Calculated properties

Mg3Ag2Se4 (P-43m) was studied in PBE+D3(BJ) (remark: without LO-TO splitting), where its highest phonon wavenumber at q = 0 (without LO–TO splitting) equals 298 cm^-1.

BiPTe2 (P3m1) was studied in MACE-MPA-0+D3(BJ) (machine-learned potential), where its elastic constant C44 equals 18.65 GPa, its Voigt-Reuss-Hill Poisson ratio ν_VRH equals 0.353, its longitudinal sound speed in the polycrystalline material equals 2.934 km/s, its transverse acoustic velocity vT in polycrystalline form equals 1.399 km/s and its Debye temperature (elastic) equals 153.9 K.

Within r2SCAN, As3N5 (Imm2) (+2.4% biaxial strain in the (100) plane) is found to have a cell parameter a of 2.836 Å, a b-axis lattice constant of 14.05 Å, a unit-cell parameter c of 4.776 Å, a density ρ of 5.143 g/cc, a mean distance to the closest neighbouring atom of 1.818 Å and a minimum first-shell coordination distance d_min of As of 1.744 Å.

Within PBE+U, Mn2SnO4 (Imma) is found to have a cell parameter a of 6.306 Å, a b-axis lattice constant of 6.410 Å and a unit-cell parameter c of 9.082 Å.

Within PBE+D3(BJ), an atomically thin sheet of Bi3SbTe6 is found to have an ionisation energy of 5.17 eV.

Within PET-OMat-S (machine-learned potential), monoclinic LiYO2 (P21/c) (+2.4% biaxial strain in the (001) plane) is found to have an energy difference ΔE with respect to the unstrained lattice of 7.524 meV/atom and an average in-plane stress (σxx + σyy)/2 (tensile > 0) of 3.843 GPa.

Within PBEsol, Pt5AgCu3Al3 (P2/m) is found to have a mean atomic volume of 13.8 Å^3/atom.

Hf2SSe2Te (P3m1) (+2.25% shear strain between [11-20] and [0001]) was studied in r²SCAN+D3(BJ), where its energy difference ΔE with respect to the unstrained lattice equals 0.417 meV/atom and its shear stress τ equals 0.238 GPa.

Within r2SCAN, SnSb (P6/mmm) (at 1.5 GPa) is found to have a lowest optical phonon frequency at Γ (imaginary shown as negative) of 31.14 cm^-1.

Within EAM (force field), Al2Ni (Fm-3m) is found to have a mean atomic volume of 17.0 Å^3/atom.

CsSbF6 (R-3) was studied in GW (G0W0 from PBE), where its calculated VBM–CBM gap equals 9.57 eV.

Within PBE, HfZrCN (P21/m) (+1.12% shear strain between [100] and [010]) is found to have a D(E) averaged from about 0.2 eV below to about 0.2 eV above EF of 0.252 states/eV per atom.

Within PBEsol+D3(BJ), Hg5S2Se2Te (C222) (remark: doubtful: it includes the strain energy of another functional's geometry) is found to have an energy measured from that of the Imm2 ordering with an unlike-pair fraction of 29% of -0.195 meV/atom.

Experimentally, InS (Pnnm) has a volume of 23.29 Å³/atom (diffraction). InS (P63/mmc) was studied in PET-OMat-S+D3(BJ) (machine-learned potential), where its mean atomic volume equals 26.3 Å^3/atom.

wurtzite SiGe (P63mc) (at 2 GPa) was studied in LDA+SOC, where its calculated minimum direct energy gap equals 0.383 eV.

Within LDA, Sc2GeSiO7 (Cm) (-0.8% biaxial strain in the (001) plane) (remark: doubtful: it includes the strain energy of another functional's geometry) is found to have an energy difference ΔE with respect to the unstrained lattice of -0.832 meV/atom.